DFT results

When PH2F3 (space group No. 44) is calculated with r²SCAN+rVV10, the density ρ is 2.22 g/cm³, the energy relative to the most stable decomposition products is 76 meV atom⁻¹ and the cohesive energy per atom is 3.52 eV/atom.

When Y3CN (space group Imm2) (spin-orbit: if heavy) is calculated with linear response in r²SCAN, the total EPC strength is 0.18.

We ran Boltzmann equation in PET-MAD, on a structure that the potential relaxed and DFT didn't on PbLaY3Ge3O13 (space group No. 173) (temperature: 300) and found that its κ_C/(κ_P + κ_C) at 300 K (phonon BTE, ML potential) is 50.58 %, its relative contribution of four-phonon processes to the scattering of heat-carrying modes at 300 K, from the Boltzmann transport equation with a machine-learned potential is 7.9 %, its thermal-conductivity-weighted median phonon mean free path at 300 K from the BTE with a machine-learning interatomic potential is 3.8 nm, its κ_L along a at 300 K (MLIP, BTE) is 0.87 W/mK, its lattice contribution to the thermal conductivity along b at 300 K (Boltzmann transport, ML interatomic potential) is 0.87 W/mK and its κ_L along c at 300 K (MLIP-BTE) is 1.58 W/mK.

We ran r²SCAN on TiPd5Hg2 (space group No. 139) and found that its net spin moment is 0.00 μB/atom.

When TlNbSe3 (space group No. 19) (temperature: 600, bands: hse06, carriers: electrons, doping: 19) is calculated with AMSET without the carriers' screening of phonons (r²SCAN's bands fitted to HSE06's, with spin-orbit coupling), the μ_e (AMSET, 600 K) is 5 cm² V⁻¹ s⁻¹, the AMSET electron mobility along the second-best axis at 600 K is 2 cm² V⁻¹ s⁻¹, the polar optical phonon (POP) fraction of intrinsic electron scattering at 600 K is 96 %, the electron POP scattering rate at 600 K (undoped crystal) is 299.0 per ps, the μ_n from AMSET at 600 K and 10¹⁹ electrons/cm³ is 5 cm² V⁻¹ s⁻¹ and the electrical conductivity at an electron concentration of 10¹⁹ cm⁻³ and 600 K (AMSET) is 9 S/cm.

We ran r²SCAN on CsVW2N6 (space group No. 88) and found that its atomic volume is 20.1 Å^3/atom.

We ran r²SCAN+rVV10 on NbIrGe (space group Pnma) and found that its density ρ is 12.81 g/cm³, its cohesive energy per atom is 6.74 eV/atom and its density of states at the Fermi level is 0.195 per eV per atom.

We ran HSE06 on YCrS3 (space group No. 62) and found that its calculated bandgap energy is 1.15 eV.

When Ac3Os (space group C2/m) is calculated with r²SCAN, the atomic volume is 41.7 Å^3/atom.

We ran r²SCAN, with independent particles on WFe2B2 (space group No. 127) (gap: HSE06) and found that its thickness giving an optical density (OD) of 3 at a wavelength of 193 nm is 50 nm, its film n at 193 nm is 2.12 and its imaginary part of the film's refractive index at 193 nm is 2.10.

We ran r²SCAN on the (107) face of Re2Al (space group No. 139) and found that its specific surface energy is 3.12 J m-2.

We ran r²SCAN+U on MnTiO4 (space group No. 65) and found that its lowest zone-centre optical mode frequency is 144 cm⁻¹.

We ran HSE06 on LaPr(BO3)2 (space group No. 11) (remark: 4f levels left out) and found that its calculated minimum direct band gap is 6.42 eV.

We ran r²SCANh on SrLaNiO4 (space group I4mm) and found that its ΔE_f is -2.69 eV/atom.

Measurements on Cu2O (cuprite, Pn-3m) find a formation enthalpy of -40.3 kcal/mol (298 K). We ran r²SCAN+U on Cu2O (space group Cmce) and found that its ΔE_f is -0.50 eV/atom.

Experimentally, GeS (orthorhombic, Pnma) has a formation enthalpy of -69 kJ/mol. We ran r²SCAN+D4 on germanium monosulfide (space group No. 63) and found that its ΔE_f is -0.28 eV/atom.

We ran r²SCAN+rVV10 on HfTa2Te2 (space group No. 107) and found that its shear modulus G is 37 GPa and its tensile modulus is 92 GPa.

As measured, AuSb2 (Pa-3) has a formation enthalpy of -16.2 kJ/mol (298 K, solution calorimetry in liquid Sb). We ran r²SCAN on aurostibite (gold diantimonide) and found that its ΔE_f is -0.06 eV/atom.

When HfNbO4 (space group No. 65) is calculated with r²SCAN+rVV10, the density ρ is 7.61 g/cm³, the energy relative to the most stable decomposition products is 105 meV atom⁻¹ and the cohesive energy per atom is 7.39 eV/atom.

We ran r²SCAN+rVV10 on Li2UP2 (space group No. 164) and found that its K_0 is 62 GPa.

When CaPtO2 (space group No. 12) (temperature: 300) is calculated with Boltzmann equation in PET-MAD, on a structure that the potential relaxed and DFT didn't, the κ_C/(κ_P + κ_C) at 300 K (phonon BTE, ML potential) is 0.63 %, the relative contribution of four-phonon processes to the scattering of heat-carrying modes at 300 K, from the Boltzmann transport equation with a machine-learned potential is 6.7 %, the thermal-conductivity-weighted median phonon mean free path at 300 K from the BTE with a machine-learning interatomic potential is 46.7 nm, the κ_L along a at 300 K (MLIP, BTE) is 8.72 W/mK, the lattice contribution to the thermal conductivity along b at 300 K (Boltzmann transport, ML interatomic potential) is 40.43 W/mK and the κ_L along c at 300 K (MLIP-BTE) is 10.31 W/mK.

We ran r²SCAN on RbReN2 (space group Fd-3m) and found that its density ρ is 6.31 g/cm³, its energy relative to the most stable decomposition products is 72 meV atom⁻¹, its cohesive energy per atom is 4.77 eV/atom and its density of states at the Fermi level is 0.35 per eV per atom.

We ran a calculation of effective masses (r²SCAN on HSE06's structure, without spin-orbit coupling) on TlTa3O8F2 (space group No. 65) and found that its magnitude of the exchange splitting of the conduction band edge is 0.00 eV, its energy separation to the next conduction band at the CBM is 1.58 eV, its minimum splitting between the top two valence bands near the VBM is 0.00 eV, its minimum eigenvalue of the hole effective-mass tensor is 1.16 m_0, its effective hole mass m_h* along the direction of largest mass is 22.9 m_0 and its magnitude of the exchange splitting of the valence band edge is 0.00 eV.

We ran ensemble Monte Carlo (on r²SCAN's valleys corrected by HSE06, with an input set by hand) on defect chalcopyrite HgAl2S4 (bands: hse06, direction: fastest, kelvin: 300, field: 100, length: 50, screening: 0.0225) (remark: with an input chosen by hand) and found that its maximum electron drift velocity is 1.33 10⁷ cm/s, its field strength at which the electron drift velocity rises to 90% of its maximum is 29 kV/cm, its drop in electron drift velocity from its peak to its value at twice the peak field is 17 %, its electron drift velocity v_d at E = 100 kV/cm is 1.06 10⁷ cm/s, its average carrier energy for electrons under a 100 kV/cm applied field is 0.400 eV and its average electron transit velocity for the first 50 nm traveled in a 100 kV/cm field is 2.00 10⁷ cm/s.